Computed values

According to PET-OMat-S+D3(BJ) (machine-learned potential), ordered AlAs$_{0.75}$P$_{0.25}$ [P$\bar{4}$3m] (remark: doubtful) has a direction-averaged lattice contribution to the thermal conductivity at 300 K of 53.07 W/(m K) and an orientation-averaged phonon thermal conductivity at 300 K for isotopically pure material of 53.07 W/(m K).
According to DFT-PBEsol, cubic aluminum phosphide has a direction-averaged lattice contribution to the thermal conductivity at 300 K of 84.24 W/(m K) and an orientation-averaged phonon thermal conductivity at 300 K for isotopically pure material of 84.24 W/(m K). Experiment gives it a thermal conductivity of 92 W/(m K) (sphalerite, 300 K).
According to PET-OMat-S (machine-learned potential), CaF2 [Fm-3m] (at 4 GPa) has a direction-averaged lattice contribution to the thermal conductivity at 300 K of 11.10 W/(m K) and an orientation-averaged phonon thermal conductivity at 300 K for isotopically pure material of 11.16 W/(m K). Measurements on CaF2 (Fm-3m) at ambient pressure find a thermal conductivity of 9.71 W/(m K) (298 K).
At the PET-MAD-S 1.6 (machine-learned potential) level, fluorite-type strontium chloride [Fm$\bar{3}$m] (+0.5% biaxial strain in the (110) plane) shows a direction-averaged lattice contribution to the thermal conductivity at 300 K of 2.455 W/(m K) and an orientation-averaged phonon thermal conductivity at 300 K for isotopically pure material of 2.470 W/(m K). Measurements on unstrained SrCl2 (Fm-3m) find a thermal conductivity of 2.3 W/(m K) (300 K).
At the PET-MAD-S 1.6+D3(BJ) (machine-learned potential) level, cubic Ca$_3$PCl$_3$ (-3% biaxial strain in the (001) plane) shows a direction-averaged lattice contribution to the thermal conductivity at 300 K of 4.596 W/(m K), a lattice contribution to the thermal conductivity normal to the c axis at 300 K of 5.156 W/(m K), a lattice thermal conductivity κ$_L$ along c at 300 K of 3.478 W/(m K) and an orientation-averaged phonon thermal conductivity at 300 K for isotopically pure material of 4.702 W/(m K).
According to PET-OMat-S (machine-learned potential), zincblende silicon carbide (at 3 GPa) has a direction-averaged lattice contribution to the thermal conductivity at 300 K of 463.1 W/(m K) and an orientation-averaged phonon thermal conductivity at 300 K for isotopically pure material of 542.9 W/(m K). Measurements on SiC (β (3C), F-43m) at ambient pressure find a thermal conductivity of 490 W/(m K) (single crystal, 300 K).
At the PET-OMat-S (machine-learned potential) level, rhombohedral Al4C3 [R-3m] (+2.25% uniaxial strain along [0001]) shows a direction-averaged lattice contribution to the thermal conductivity at 300 K of 21.32 W/(m K), a lattice contribution to the thermal conductivity normal to the c axis at 300 K of 22.49 W/(m K), a lattice thermal conductivity κ$_L$ along c at 300 K of 19.00 W/(m K) and an orientation-averaged phonon thermal conductivity at 300 K for isotopically pure material of 21.38 W/(m K).
According to PET-OMat-S+D3(BJ) (machine-learned potential), Ca2PI [R-3m] (-1.6% biaxial strain in the (11-20) plane) has a direction-averaged lattice contribution to the thermal conductivity at 300 K of 3.733 W/(m K), a lattice contribution to the thermal conductivity normal to the c axis at 300 K of 4.235 W/(m K), a lattice thermal conductivity κ$_L$ along c at 300 K of 2.730 W/(m K) and an orientation-averaged phonon thermal conductivity at 300 K for isotopically pure material of 3.751 W/(m K).